DFT-PBEsol gives Ag2InO4 in I41/a, #88 an atomic volume of 11.9 Å3/atom.

PET-OMAD-S (machine-learned potential) gives B7N4P3 in I-4m2, #119 an atomic volume of 8.1 Å3/atom.

HSEsol+SOC gives TiIrCu in Cmcm an atomic volume of 14.1 Å3/atom.

MACE-MPA-0+D3(BJ) (machine-learned potential) predicts that Cs2TlVSe4 in I-42m (-2.25% uniaxial strain along [110]) has an atomic volume of 34.0 Å3/atom.

SCAN+rVV10 gives Cu2CdGeS2Te2 in Fmm2, #42 an atomic volume of 23.5 Å3/atom.

Stillinger-Weber (force field) predicts that ordered Hg0.5Zn0.5Se in I-42d, #122 has an atomic volume of 25.3 Å3/atom.

MACE-MPA-0 (machine-learned potential) predicts that LiCaCoH6 in F-43m, #216 has an atomic volume of 8.7 Å3/atom.

DFT (r2SCAN) gives CaBiO2Cl in Cmcm, #63 an atomic volume of 18.7 Å3/atom.

DFT-PBEsol predicts that SrPdO3 in C2/m (+2% biaxial strain in the (010) plane) has an atomic volume of 13.7 Å3/atom.

DFT (LDA) gives NaCl-type SrO an atomic volume of 16.4 Å3/atom. In the lab, SrO (Fm-3m) shows a volume of 17.19 Å³/atom (298 K, diffraction).

optPBE-vdW gives ScCuAl2 in C2/m an atomic volume of 16.6 Å3/atom.

DFT (LDA) predicts that GaAl6P4As3 in R3m, #160 has an atomic volume of 20.9 Å3/atom.

PET-OMAD-S+D3(BJ) (machine-learned potential) predicts that In3GaP3As in Pm, #6 has an atomic volume of 23.9 Å3/atom.

PET-MAD-S 1.6 (machine-learned potential) predicts that Zn2Hg4Se5Te in P3m1, #156 has an atomic volume of 28.2 Å3/atom.

hybrid DFT (HSE06) predicts that ordered In0.25Ga0.75N in Pmm2, #25 has an atomic volume of 12.3 Å3/atom.

r2SCAN+rVV10 predicts that WPtS3Se in Cm has an atomic volume of 19.9 Å3/atom.

HSE06+D3(BJ) predicts that SbN2S2 in C2/m has an atomic volume of 22.2 Å3/atom.

r2SCAN+D3(BJ)-ATM predicts that Ca3CdO4 in Pmmm (-0.5% biaxial strain in the (001) plane) has an atomic volume of 13.3 Å3/atom.

HSEsol gives TaNi5 in F-43m, #216 (uniaxial strain ε = -1.2% along [111]) an atomic volume of 11.1 Å3/atom.

DFT (r2SCAN) gives GdNi4Sn in Cmmm, #65 an atomic volume of 15.1 Å3/atom.

PET-OMat-S (machine-learned potential) gives ScMnAu4 in P4/mmm an atomic volume of 17.8 Å3/atom.

r2SCAN+rVV10 predicts that PtO2F2 in P-1 has an atomic volume of 12.5 Å3/atom.

r2SCAN+D3(BJ) gives InGaSSe in P3m1, #156 an atomic volume of 25.4 Å3/atom.

DFT (LDA) predicts that Co3PtMn4 in Im-3m, #229 has an atomic volume of 11.7 Å3/atom.